First-principles data

compound  symmetry  theory  result  experiment
TlBa2Ta3O10  P4/mmm  r2SCAN, averaged at 300 K  mean hole mass 2.03 mₑ  -
LiCaBi  Pnma, no. 62  r2SCAN, of the electrons alone, at long wavelengths  birefringence 0.063; refractive index 3.244  -
CrIr  P4/mmm, no. 123  DFT (r2SCAN)  volume 14 Å³ per atom  -
LiZrNSe  Pmmn, no. 59  r2SCAN+rVV10  lowest optical vibration 81 cm⁻¹; highest vibration at Γ, with the longitudinal shift 689 cm⁻¹; total width of the hyperbolic ranges 461 cm⁻¹  -
La5YF18  C2, no. 5  DFT (PBEsol)  volume 13 Å³ per atom  -
LuZnAsO  R-3m, no. 166  DFT (r2SCAN)  formation energy -2.0 eV per atom  -
Heusler LiIrGa2  -  linear response in PBEsol  electron-phonon coupling λ 0.80  electron–phonon coupling constant = 0.57 (polycrystal, by McMillan's formula, inverted McMillan formula from Tc and the Debye temperature)
AlNbO4 (aluminium niobate)  I41md, no. 109  DFT (r2SCAN)  highest zone-centre line's slope with pressure 4.82 cm⁻¹ per GPa; highest zone-centre line's Grüneisen parameter 1.26; highest Raman-active line's slope with pressure 4.82 cm⁻¹ per GPa; least Grüneisen parameter of a zone-centre line above 50 cm⁻¹ -4.05; bulk modulus under hydrostatic pressure 226 GPa; highest vibration at Γ, without the longitudinal shift 866 cm⁻¹  -